DFT results

compound, space group, case, theory, remark, result, experiment
Fe8Tc, Fmmm, (113) surface, r²SCAN, -, γ_surf 2.62 J m-2, -
epsilon-NTi2, P42/mnm, (110) surface, the study of adsorption in BEEF-vdW (on RPBE's structures), -, BEEF-vdW ensemble uncertainty in the H adsorption energy 0.11 eV, -
Y5Ir3, P4/ncc, (321) surface, r²SCAN, -, γ_surf 1.24 J m-2, -
Ba2CaP2, Ibam, -, r²SCAN, -, electronic contribution to the dielectric constant from r2SCAN 7.08, -
Pd5B, C2/m, -, r²SCAN, -, ΔEf -0.22 eV per atom, -
GeS4Sr2, P21/m, -, r²SCAN, -, elastic shear modulus 15 GPa; E 39 GPa, -
ClCs2HO, P21/m, (11-2) surface, r2SCAN+rVV10, about 0.4 eV more on a face of like energy; the crystal distorts in a learned potential, semilocal IP 4.53 eV; EA (semi-local DFT) -0.15 eV, -
Mg4O5V, C2/m, -, r2SCAN+rVV10, -, net spin moment 0.00 μB per atom, -
Ca6SnO8, Fm-3m, -, a fit to the RPA's screening (on r2SCAN's bands), -, screening wavenumber 1.40 Å⁻¹, -
Fe5Ge, P-3m1, -, r2SCAN+rVV10, -, volume 11.8 A^3/atom, -
NbAl2, P63/mmc, (11-22) surface, r²SCAN, -, γ_surf 1.50 J m-2, -
AgPtSn2Sr2, Pmc21, -, r2SCAN+rVV10, -, elongation of the Wulff shape 1.17; flatness of the equilibrium crystal shape 1.071; surface area fraction of the dominant form on the equilibrium crystal shape 45 %; Wulff-averaged surface energy 0.85 J m-2; formation energy ΔEf for a 5 nm crystallite -0.553 eV per atom; sphericity (Wulff construction) 0.92, -
ordered Ga0.25Al0.75N, Cm, -, HSE, -, electron complexity factor (HSE06) 1; minimum eigenvalue of the electron effective mass tensor at the HSE06 level 0.28 mₑ; HSE06 electron effective mass along the heaviest direction 0.30 mₑ; minimum vertical separation between the two lowest conduction bands near the CBM (HSE06) 1.21 eV; assured Nv*K* for electrons (HSE06) 1; assured electron density-of-states effective mass (HSE06) 0.29 mₑ, -
SrNb2O6, P21/c, (012) surface, r²SCAN, -, γ_surf 0.84 J m-2, -
CrSbSe4, P2/m, -, r2SCAN+rVV10, -, density 5.72 g cm⁻³; energy relative to competing phases 17 meV per atom; crystal binding energy relative to isolated atoms 3.36 eV per atom; N(EF) 0.20 per eV per atom, -
alpha-Al2O4Sr, -, -, G0W0 with the Bethe-Salpeter equation (from r2SCAN), -, calculated Eg^opt (G0W0+BSE) 6.53 eV; lowest G₀W₀-BSE excitation energy at Q = 0 6.63 eV; calculated Eb of the optical-gap exciton 0.76 eV, optical gap = 6.5 eV (onset of fundamental absorption in VUV spectra)
Ag2CaGa, Pnma, -, r²SCAN, -, ΔEf -0.33 eV per atom, -
Cu12Sc11Se36Sr12Y, C2/m, -, r²SCAN, -, volume 22.9 A^3/atom, -
Cs2LiPSe4, Fddd, -, "the study of doping limits (r2SCAN, against HSE06's band edges)", -, CBM energy minus n-type Fermi-level pinning energy 0.555 eV, -
LuIr2, Fd-3m, -, r²SCAN, -, volume 17.3 A^3/atom, volume = 17.25 Å³/atom (diffraction)
B4LaRu4, P42/n, -, r²SCAN, -, ΔEf -0.53 eV per atom, -
Ir2MnTi, P4/mmm, -, r²SCAN, -, density 14.15 g cm⁻³; energy relative to competing phases -57 meV per atom; crystal binding energy relative to isolated atoms 6.30 eV per atom; N(EF) 0.31 per eV per atom, -
Mg2Ag3, I4/mmm, (110) surface, RPBE, "on (110), next to Ag and Mg", RPBE activation energy for H2 dissociation from the gas phase 1.02 eV; RPBE transition-state energy for H2 dissociation 1.02 eV, -
AgAlSeTe, I212121, -, r2SCAN+rVV10, -, ΔEf -0.54 eV per atom, -
B5Bi3O12, Pnma, -, r2SCAN+rVV10, -, volume 11.6 A^3/atom, volume = 11.72 Å³/atom (diffraction)
Mg2Cd2Te3Se, P-4m2, -, r²SCAN, -, electronic contribution to the dielectric constant from r2SCAN 5.98, -
Pb16RhTi15O48, I4mm, -, r²SCAN, -, density 7.84 g cm⁻³; energy relative to competing phases 15 meV per atom; crystal binding energy relative to isolated atoms 5.65 eV per atom, -
Zn2GeSiN4, P21, -, r2SCANh, -, calculated direct band gap 4.03 eV; calculated Eg (with SOC) 4.03 eV; density 5.56 g cm⁻³; energy relative to competing phases 5 meV per atom, -
FeGe4LaNi8, Fmm2, -, r²SCAN, -, ΔEf -0.35 eV per atom, -
I2OSn2, C2/m, (111) surface, "HSE06, as a correction to r2SCAN", -, electron affinity χ calculated with HSE06 3.44 eV; ionization energy of the lowest-energy surface (HSE06) 5.51 eV, -
L21 InPd2Ti, -, -, r²SCAN, -, net spin moment 0.00 μB per atom, -
GdHI2, P63/mmc, -, r2SCAN+rVV10, -, interlayer sliding barrier 1.15 meV Å⁻²; energy barrier for interlayer sliding at the more resistant gap if two exist 1.15 meV Å⁻², -